Computed values

monoclinic IrNi2RuSi4 (space group Pm, #6), pressurized to 6 GPa | PBEsol | a-axis lattice constant: 5.455 Å | lattice parameter b: 2.953 Å | c-axis lattice parameter: 6.172 Å | mass density: 8.736 g/cm^3 | mean NN distance: 2.326 Å | average nearest-neighbor distance at the 6-coordinate Ir site: 2.425 Å
trigonal As2AlB3N6 (space group P3m1, #156) | LDA (remark: doubtful: it includes the strain energy of another functional's geometry) | enthalpy of formation: -0.41 eV/atom
WO3 (space group Pbca), +2% uniaxial strain along [001] | PBE (remark: doubtful) | me*: 0.37 mₑ [observed: unstrained WO3 (P21/c): electron mass 0.9 m_e (298 K, approximate value)]
tetragonal TaNbO5 (space group I4mm, #107), pressurized to 6 GPa | PBEsol | me*: 0.38 mₑ
cubic perovskite BaTiO3 | PBE (remark: doubtful: it includes the strain energy of another functional's geometry) | relative total energy (Amm2 phase taken as zero): 12.94 meV atom⁻¹
trigonal ordered W0.5Mo0.5Se2 (space group P-3m1, #164) | rev-vdW-DF2 | calculated Eg: 0.83 eV [observed: W0.5Mo0.5Se2 (monolayer, P63/mmc): optical gap 1.57 eV (monolayer, 300 K, photoluminescence)]
27R-SiC, under uniaxial strain of -1.6% in the [1-100] direction | PBEsol | hole eff. mass (directional harmonic avg.): 0.680 mₑ | strain energy Es: 3.939 meV atom⁻¹ | longitudinal stress in uniaxial tension (+) or compression (−): -7.569 GPa [observed: unstrained SiC (6H, P63mc): hole mass 1 m_e]
rhombohedral MgCdSnGeO6 (space group R3, #146), under uniaxial strain of +2% in the [1-100] direction | r2SCAN | me*: 0.25 mₑ
tetragonal HfO2 (space group I41/amd, #141), lattice fixed to that of TiO2 | PBEsol (remark: without LO-TO splitting) | ω_max(Γ): 890 cm^-1 [observed: unstrained HfO2 (P21/c): highest zone-centre phonon 773 cm⁻¹ (Raman scattering)]
Zn4GeSiO8 (space group I-4) | PBEsol (remark: doubtful) | hole eff. mass (directional harmonic avg.): 3.008 mₑ
O3-NaRhO2, biaxially strained by +0.75% in the (0001) plane | PBE | mean atomic volume: 11.3 Å^3/atom [observed: unstrained NaRhO2 (R-3m): volume 10.75 Å³/atom (diffraction)]
trigonal ordered Hg0.5Zn0.5Se (space group P3m1, #156) | PBEsol (remark: without LO-TO splitting) | ω_max(Γ): 207 cm^-1